DFT results

Within SevenNet-0 (machine-learned potential), Co7 Ti1 [Fm-3m] is found to have a formation energy of -0.11 eV per atom.
Within PBEsol, Li2 S4 Sn1 Zn1 [P-42c] is found to have a calculated band gap of 2.11 eV. Experiment gives Li2 S4 Sn1 Zn1 (Pc) a band gap of 2.87 eV (powder, diffuse reflectance).